With LAK on r2SCAN geometries, we obtain for an O atom (neighbours Ga at 1.87 Å (which has 3 O), Zn at 2.14 Å (5 O), In at 2.21 Å (5 O), In at 2.32 Å (5 O); 2.86 Å from the defect) at an O vacancy (charge +1; the missing O was bonded to 2 Ga and 1 Zn; nearest metals Ga at 1.8 Å, Ga at 1.9 Å, Zn at 2.2 Å, Zn at 3.6 Å and Zn at 3.7 Å) in amorphous InGaZnO_x (In/Ga/Zn molar ratio 1/4/1) (remark: a learned potential made the glass; this form is never the stable one in HSE06) a site-projected s spin magnetisation (PAW sphere) of 0.004 electrons and a p-electron spin moment of the atom within its PAW sphere of 0.057 electrons.
Calculations on Ga on Zn's site next to a vacancy of Zn in InGaZnO4 (space group P2/m) (Ga and Zn ordered in rows, charge 0, spin 1/2, about Cs symmetry, nucleus: In with 6 O at 2.13 to 2.24 Å, 2.22 Å from the atom with the most spin, mean of 2 alike) with PBEsol on HSE06 geometries (remark: this charge is never the stable one; the isotropic part lacks core polarization) yield an isotropic part of the ¹¹⁵In hyperfine interaction of -134 MHz and a b(¹¹⁵In) (A∥ = a + 2b) of 0.95 MHz.
With PBEsol, we obtain for Heusler LuNi2Sn (after r2SCAN structural relaxation) a resistivity–mean free path product, constant-λ approximation of 12.1 ×10⁻¹⁶ Ω m².
With PBEsol + Boltzmann transport with a constant mean free path, we obtain for LaRu2As2 (space group I4/mmm) (r2SCAN structure) (remark: not checked against measurements) a Δρ⊥/ρ0 (orbital, averaged over three axes, Bλ = 100 T·nm) of 0.49 %, a Δρ⊥/ρ0 (orbital, averaged over three axes, Bλ = 1000 T·nm) of 18 %, a longitudinal Lorentz-force magnetoresistance Δρ/ρ0 (three-axis mean, B × mean free path = 100 T nm) of 0.22 % and a longitudinal Lorentz-force magnetoresistance Δρ/ρ0 (three-axis mean, B × mean free path = 1000 T nm) of 11 %.
Calculations on LaCu2 (space group P6/mmm) with PBEsol yield an a of 4.268 Å and a cell parameter along the c axis of 3.769 Å. When LaCu2 (P6/mmm) is measured, a = 4.346, c = 3.82 Å (300 K, powder X-ray diffraction).
With HSE06 on r2SCAN geometries, we obtain for an O atom (bonded to 3 In; 4.00 Å from the defect) at interstitial H (charge -1; as a hydroxyl; nearest metals Zn at 2.5 Å, Zn at 2.5 Å, In at 2.6 Å, In at 2.9 Å and In at 3.0 Å) in amorphous InGaZnO_x (In/Ga/Zn molar ratio 4/2/3) (remark: such values missed their lab check; a learned potential made the glass; it may ionize in a larger cell; metals trap two of the electrons, and in HSE06 such forms are almost never as stable as charge +1) a ¹⁷O NMR quadrupolar coupling parameter C_Q of 5.58 MHz.
Calculations on Ni-substituted m-phase Hf0.5Zr0.5O2 (P21/c) with a Ni cation fraction of 6.25% and a compensating O-vacancy fraction of 3.12% (fully relaxed Hf15Zr15Ni2O62 supercell, one special quasi-random structure) with LDA (remark: not checked against measurements) yield a pseudocubic short-axis length of 5.071 Å, a middle pseudocubic lattice parameter of 5.134 Å and a maximum pseudocubic lattice parameter of 5.232 Å.
Calculations on tetraisopropoxohafnium adsorbed on a full inhibitor layer of (dimethylamino)trimethylsilane (bound by SiMe3(NMe2) → SiC5H14N* + ½ H2; 2.0 per nm²), less one molecule per cell, on bare W(110) (1.48 nm² cell) with r2SCAN+rVV10 yield a nearest-neighbor distance from the molecule's H to surface W of 2.98 Å, a Δz of the precursor's Hf from the undisturbed layer's top heavy atom, positive above it of 1.7 Å and a net Bader charge of the adsorbed molecule of -0.14 e.
With HSE06 on r2SCAN geometries, we obtain for an In atom (neighbours O at 2.09, 2.11, 2.13, 2.13 and 2.16 Å; nearest metal In at 3.28 Å; 4.83 Å from the defect) at an O vacancy (charge +1; the missing O was bonded to 1 In and 2 Zn; nearest metals In at 1.7 Å, Zn at 2.1 Å, Zn at 2.7 Å, In at 3.6 Å and In at 3.6 Å) in amorphous In-Zn oxide (In:Zn = 5:1) (remark: a learned potential made the glass; this form is never the stable one in HSE06) a site-projected s spin magnetisation (PAW sphere) of 0.004 electrons, a p-electron spin moment of the atom within its PAW sphere of 0.003 electrons and a d spin density integrated over the atom's PAW sphere of 0.002 electrons.
Calculations on near-interface H interstitial in the m-HfO2(001)/a-SiO2 stack (amorphous SiO2 layer, 4.4 Å away from interface 2, bonded to 1 oxygen when the charge is +1 and to 1 silicon when it is -1) with TASK (remark: one site in one model; its depth differs with its charge; the same calculation in HSE06 missed its lab check) yield an ε(+1/-1) − E_VBM (monoclinic HfO2) of 2.98 eV.
Calculations on the reactant complex of the gas-phase oxidative addition Rh(acac)(CO) + CH3CH2I → Rh(C2H5)(acac)I(CO) (singlet; acac: acetylacetonate) with PBE0-D3(BJ)//ωB97X-D3(BJ) (remark: not checked against measurements) yield an enthalpy at 298 K with respect to the infinitely separated reactants of -118.6 kJ mol⁻¹.
Calculations on tetrakis(dimethylamido)hafnium adsorbed on a full inhibitor layer of butanoic acid (bound by nPrCOOH + OH* → C4H7O2* + H2O; 3.4 per nm²), less one molecule per cell, on amorphous SiO2 with 4.1 OH/nm² (at a gas pressure of 10 Pa, in a 1.45 nm² simulation cell) with transition-state theory on HSE06-D3(BJ)//r2SCAN+rVV10 (remark: not checked against measurements; one patch of a glass that a learned potential made; the slab has a lower form; with estimated vibrations) yield a log10 of the fractional coverage of physisorbed or chemisorbed intact molecules in equilibrium with the gas at 250 °C, not counting reactions of -10.5.
With r2SCAN+rVV10, we obtain for an unsupported 6-cation-layer (001) slab cleaved from ferroelectric o-HfO2 (Pca21) (polar axis along c, 1×2 cell, OH⁻ added to the positive face and H⁺ to the negative face, 1 of each per 52 Å² cell) (remark: not checked against measurements; includes the effect of the field from its faces' net charge) an excess stress per surface in the direction of the 5.01 Å cell edge (positive values tensile) of -1.41 N/m, an excess in-plane normal force per unit width per face perpendicular to the 5.01 Å cell edge (positive in tension) of 1.45 N/m and a magnitude of the excess shear stress per face along the 5.01 Å cell edge of 0.36 N/m.
With r2SCAN+rVV10//rev-vdW-DF2, we obtain for CH3CH* dissociation to CH3C* + H* on the (110) face of the γ phase of TiAl, Al-terminated (remark: not checked against measurements; the slab's lower magnetic state isn't used) a ΔE_rxn (species adsorbed separately) of -0.43 eV.
With RPBE//rev-vdW-DF2, we obtain for the reaction 13/2 [Al(N(CH3)2)3]2(g) + 12 Ti(CH3)Cl3(g) → Ti3Al(s) + 12 Al(N(CH3)2)2(CH3)(g) + 9 TiCl4(g) + 15/2 HN(CH3)2(g) + 15/2 CH3NCH2(g) (remark: this method missed its lab check, putting depositions too far uphill) a ΔE_elec of reaction of 12.72 eV, a ΔrG at 200 °C, pi = 1 bar for every gas of -3.51 eV, a ΔrG at 300 °C, pi = 1 bar for every gas of -6.69 eV and a ΔrG at 400 °C, pi = 1 bar for every gas of -9.84 eV.
With rev-vdW-DF2, we obtain for CFO(ads) → CF(ads) + O(ads) on the Ir(111) surface (remark: this method missed its lab check) an ETS − EIS, with the adsorbed reactant as initial state of 1.78 eV.
With CCSD(T) with measured sublimation enthalpies, we obtain for the reaction MoOCl4(g) + 4 Zn(C2H5)2(g) → Mo(s) + 4 Zn(C2H5)Cl(g) + 7/2 C2H4(g) + CO(g) + 3 H2(g) a ΔrH(298 K) of -0.76 eV.
With HSE06, we obtain for B on Si's site next to S on Si's site in diamond cubic Si (space group Fd-3m) (charge 0, spin 1/2, about C3v symmetry, nucleus: Si with 1 B at 2.02 Å and 3 Si at 2.36 to 2.38 Å, 2.02 Å from the atom with the most spin, mean of 3 alike) (remark: probably depends on the cell's size; the isotropic part lacks core polarization) a ²⁹Si isotropic hf coupling (Axx + Ayy + Azz)/3 of 16.9 MHz and an anisotropic part b of the silicon-29 hyperfine interaction (where A∥ = a + 2b) of 0.32 MHz.
With r2SCAN-D4//ωB97X-D3(BJ), we obtain for the removal of one oxygen atom from an isolated HfOI2 molecule to leave HfI2 (remark: not checked against measurements) a dissociation energy at 0 K of 7.65 eV.
Calculations on the reaction Ti-O + H2 → Ti-H + H-O of one molecule with one Ti-O bond in glassy TiO2 (averaged over 3 representative bonds) with r2SCAN on r2SCAN+rVV10 geometries (remark: barely checked against measurements; a learned potential made the glass; probably about 0.2 eV too low, to judge by coupled cluster on molecules; the search is unsure in glasses with a metal; reducing the cations instead may be far more favourable; at some sites the attacked bond doesn't fully break; at some sites it includes a lasting rearrangement of the glass) yield a saddle-point energy (isolated molecule + pristine glass taken as zero) of 2.21 eV.
Calculations on Ge-H bond oxidation by aqueous HO2⁻ (SiGe cluster model Ge(SiH3)2F-H) (explicit solvation by 3 extra waters, 1 molar etchant, oxidation in more than one elementary step) with r2SCAN-D4/SMD//B3LYP-D4 (remark: this method missed its lab check; no saddle was found, so a constrained structure stands in for it) yield a free energy of the Ge–O bond-forming transition state TS1 relative to the isolated reactants at 25 °C of 14.1 kJ mol⁻¹.
Calculations on Mo((CH3)3CN)(N(CH3)2) adsorbed on Mo/N-terminated β-Mo2N(001) with rev-vdW-DF2 (remark: the program warned about an electronic state) yield a total net Bader charge summed over the adsorbate atoms of -0.61 e, a ΔΦ (after minus before adsorption) at one adsorbate per 1.08 nm² of -0.93 eV and a highest adsorbate normal-mode frequency (harmonic approximation) of 3032 cm⁻¹.
With DD-RSH-CAM, we obtain for a Te(C) center in C (space group Fd-3m) a FWHM at 300 K of the luminescence from hole capture by a centre of charge +1 of 0.56 eV.
With PBEsol, we obtain for Gd,Si-codoped t-ZrO2 (P42/nmc) with 6.25% Gd and 3.12% Si on the cation sublattice and 1.56% of O sites vacant for charge compensation (fully relaxed Zr29Gd2SiO63 supercell, one special quasi-random structure) (remark: not checked against measurements) a mean optical dielectric constant of 5.44.